Computed values

compound & space group & case & functional & remark & calculated bandgap [eV] & experiment \\
\hline
zinc-blende CdTe & F-43m & - & revPBE+D3 & - & 0.89 & band gap = 1.45 eV (cubic) \\
cubic SrTiO3 & Pm-3m, #221 & - & MS2 & - & 2.29 & band gap = 3.2 eV (298 K) \\
WSi3C4(11-20) surface & P3m1, #156 & 4.7 Å film & r2SCAN+SOC & - & 0.00 & - \\
WSTe & R3m, #160 & two-dimensional crystal, 4 layers & PBE+D3(BJ) & - & 0.00 & - \\
Si3C2Ge(100) surface & C2, #5 & 10.2 Å film & PBE & - & 0.21 & - \\
3C-SiC(110) surface & F-43m, #216 & 13.9 Å film, hydrogen-capped & PBE+D3 & - & 1.68 & bulk SiC (cubic, F-43m): band gap = 2.39 eV (300 K) \\
cubic CsO4Cl & F-43m, #216 & - & PBE+D3 & doubtful: the cell's symmetry or starting geometry may have kept it from a lower structure & 5.40 & - \\
GeBi2Te4 & R3m & sheet, 1 layer & HSE06 & - & 0.55 & bulk GeBi2Te4 (R-3m): band gap = 0.18 eV \\
Na3AgGe2S6 & P1, #1 & - & r2SCAN0 & - & 3.63 & - \\
HfTiO4(001) surface & P2/c, #13 & 5.1 Å film & HSEsol & - & 4.58 & HfTiO4 (orthorhombic, Pbcn): optical gap = 3.42 eV (film, annealed, indirect allowed transition, XPS Hf:Ti 0.38:0.62, optical absorption) \\
GeSi4(100) surface & C2/m, #12 & 5.6 Å film, hydrogen-capped & HSE06@PBE & - & 2.60 & Si0.8Ge0.2 (alloy, amorphous): optical gap = 1.62 eV (film, hydrogenated (a-Si1-xGex:H), glow discharge) \\
SC16 GaAs & Pa-3 & - & r2SCAN & - & 0.00 & GaAs (zincblende, F-43m): band gap = 1.42 eV (297 K, earlier measurement quoted from literature) \\
rock-salt ZnO & Fm-3m & - & HSE06 & - & 2.74 & ZnO (P63mc): band gap = 3.2 eV (300 K) \\
PtCuAl4(110) surface & Cmme, #67 & 6.6 Å film & PBE & - & 0.00 & - \\
W2S3Se & P2/m & sheet, 1 layer & HSE06 & - & 2.38 & - \\
trigonal K2GeF6(10-10) surface & - & 4.9 Å film & HSE06@PBE & - & 8.06 & - \\
CdGeBr6 & R3, #146 & two-dimensional crystal, 1 layer & LDA & - & 1.40 & - \\
CdPSe3 & R-3, #148 & two-dimensional crystal, 1 layer & PBE0@PBE & - & 2.97 & bulk CdPSe3 (rhombohedral, R-3): band gap = 2.28 eV \\
tetragonal BiOCl & P4/nmm, #129 & - & HSE06@PBE & - & 3.63 & band gap = 3.19 eV \\
AlInO3 & R3c & (11-20) surface, 5.2 Å film & HSE06@PBE & - & 3.11 & - \\
Ge3N4 & I-43d & - & PBEsol & - & 1.60 & - \\
InP & - & (110) surface slab, about 13 Å thick & HSE06@PBE & - & 1.58 & - \\
BN & P-6m2, #187 & two-dimensional crystal, 1 layer & LDA & - & 4.54 & BN (P-6m2): optical gap = 5.83 eV (film, 1 layer, UV-vis absorption) \\
GeSiO4 & P-421m & (001) surface, 11.2 Å film & PBEsol & - & 0.93 & - \\
BeCl2 & P-3m1, #164 & two-dimensional crystal, 1 layer & HSE06@PBE & - & 7.28 & - \\
Tl5InI6 & - & two-dimensional crystal & HSE06 & - & 3.04 & - \\
AlNi & C2/m, #12 & - & PBEsol & - & 0.00 & AlNi (CsCl structure, Pm-3m): band gap = 0 eV (metallic, no gap) \\
zinc-blende AlAs & F-43m & (110) surface, 10.1 Å film & PBE0@PBE & - & 2.05 & bulk AlAs (F-43m): band gap = 2.16 eV (approximate) \\
chalcopyrite ZnSnP2 & I-42d, #122 & - & HSE06 & - & 1.69 & band gap = 1.45 eV (298 K) \\
CoNiB2 & P21/m & (001) surface, 16.0 Å film & PBEsol & - & 0.00 & - \\
orthorhombic GeS & Pnma, #62 & - & HSE06@PBE & - & 1.67 & band gap = 1.77 eV (298 K) \\
Ag4OF & P2/m, #10 & - & LDA & - & 0.00 & - \\